DFT results

According to PET-OMAD-S (machine-learned potential), hexagonal SiGe [P63/mmc, no. 194] has a V/N of 17.6 Å3/atom.
According to DFT (LDA), monoclinic B4As3Sb [Cm, no. 8] ((001) plane strained biaxially by -1%) has a V/N of 14.2 Å3/atom.
According to DFT (LDA), orthorhombic In2Ga2P3Sb [Amm2, no. 38] has a V/N of 24.5 Å3/atom.
At the DFT-PBEsol level, hexagonal Pd2Ge ((0001) plane strained biaxially by +1.5%) shows a V/N of 14.7 Å3/atom.
At the DFT-PBE level, Pb3ZrTi2O9 [P4mm] shows a V/N of 14.4 Å3/atom.
At the DFT-PBE level, tetragonal Nd4NiGa18 [I4/mmm, no. 139] shows a V/N of 19.8 Å3/atom.
According to DFT-r2SCAN, SnSe [P42/mmc] has a V/N of 30.2 Å3/atom. Measurements on SnSe (Fm-3m) find a volume of 27.27 Å³/atom (diffraction).
According to DFT-PBEsol, orthorhombic In2BP2As [Imm2, no. 44] has a V/N of 20.8 Å3/atom.